Calculated properties

MACE-MPA-0 (machine-learned potential) run on layered LiCoO₂ finished: average volume per atom = 8.5 Å^3/atom; vs experimental value: volume 8.04 Å³/atom (298 K, diffraction)
DFT-LDA run on Ge3P4 (P63/m) finished: average volume per atom = 22.4 Å^3/atom